formula; space group; case; lab value; functional; remark; result
Ag2ZnO4; I4_1/amd; -; -; r2SCAN+rVV10; -; "calculated widest gap near the Fermi level 0.660 eV; calculated gap between filled and empty levels 0.660 eV"
NaBiTe2; R-3m; substitutional Pb on the Bi site, substituted fraction x = 1/7; -; LDA; -; "calculated widest gap near the Fermi level 0.949 eV; calculated gap between filled and empty levels 0.000 eV"
ordered Ge0.5Si0.5O2; P2_12_12; -; -; PBE; -; "calculated widest gap near the Fermi level 2.955 eV; calculated gap between filled and empty levels 2.955 eV"
trigonal Se; -; substitutional P atom, 11.1% P substitution; undoped Se (P3121): band gap 1.85 eV (300 K); mBJ; -; "calculated widest gap near the Fermi level 0.247 eV; calculated gap between filled and empty levels 0.000 eV"
rutile TiO2; P4_2/mnm; neutral interstitial H atom, supercell of 24 atoms; undoped TiO2 (rutile, P42/mnm): band gap 3.05 eV; PBEsol; -; "calculated widest gap near the Fermi level 2.201 eV; calculated gap between filled and empty levels 0.000 eV"
Sc2GaAlN4; R3m; neutral N vacancy (next to 6 Sc), 32-atom cell; -; PBE; -; "calculated widest gap near the Fermi level 0.468 eV; calculated gap between filled and empty levels 0.000 eV"
rock-salt BaTe; -; -; -; revPBE; -; "calculated widest gap near the Fermi level 2.268 eV; calculated gap between filled and empty levels 2.268 eV"
La2ZnTiO6; R-3; -; La2ZnTiO6 (P21/c): band gap 3.9 eV (powder, diffuse reflectance); PBE; -; "calculated widest gap near the Fermi level 3.098 eV; calculated gap between filled and empty levels 3.098 eV"
wurtzite CdSe; P6_3mc; substitutional Al on the Cd site, substituted fraction x = 1/18; undoped CdSe (P63mc): band gap 1.7 eV (300 K); PBE; -; "calculated widest gap near the Fermi level 0.541 eV; calculated gap between filled and empty levels 0.000 eV"
Cs2Rb2Cl3Br; Pmm2; neutral interstitial Li atom, +0.8% biaxial strain in the (100) plane ({110} in the parent tetragonal cell), 32-atom supercell; -; r2SCAN; -; "calculated widest gap near the Fermi level 5.144 eV; calculated gap between filled and empty levels 0.000 eV"
Y6InAlN8; C2/m; neutral Y vacancy (site 3 of 3), supercell of 32 atoms; -; PBEsol; doubtful: the moment doesn't fit the electron count, so bands are partly filled on this k-mesh; "calculated widest gap near the Fermi level 0.983 eV; calculated gap between filled and empty levels 0.000 eV"
Al2InGaO6; R3; neutral Al-on-Ga antisite, 40-atom cell; -; PBEsol; doubtful: the cell isn't fully relaxed; "calculated widest gap near the Fermi level 3.195 eV; calculated gap between filled and empty levels 3.195 eV"
Bi3SbSe3Te3; P1; Ti substituting for Bi (site 1 of 3), 1 in 9; -; PBE+D3(BJ); doubtful: the moment doesn't fit the electron count, so bands are partly filled on this k-mesh; "calculated widest gap near the Fermi level 0.410 eV; calculated gap between filled and empty levels 0.000 eV"
wurtzite AlN; P6_3mc; neutral N self-interstitial, supercell of 48 atoms; undoped AlN (wurtzite, P63mc): band gap 6.2 eV (298 K); HSE06@PBE; -; "calculated widest gap near the Fermi level 2.146 eV; calculated gap between filled and empty levels 2.066 eV; net spin moment of the cell 1 μB; largest spin moment on one atom 0.204 μB"
ordered GeS0.25Se0.75; Pm; substitutional Cl on the Se site (site 1 of 3), 16.7% Cl substitution; GeS0.25Se0.75 (alloy, Pnma): band gap 1.27 eV (nanostructure, diffuse reflectance); rVV10; -; "calculated widest gap near the Fermi level 0.363 eV; calculated gap between filled and empty levels 0.000 eV"
Mo2SSe3; Pmn21; -; -; LDA; -; "calculated widest gap near the Fermi level 0.649 eV; calculated gap between filled and empty levels 0.649 eV"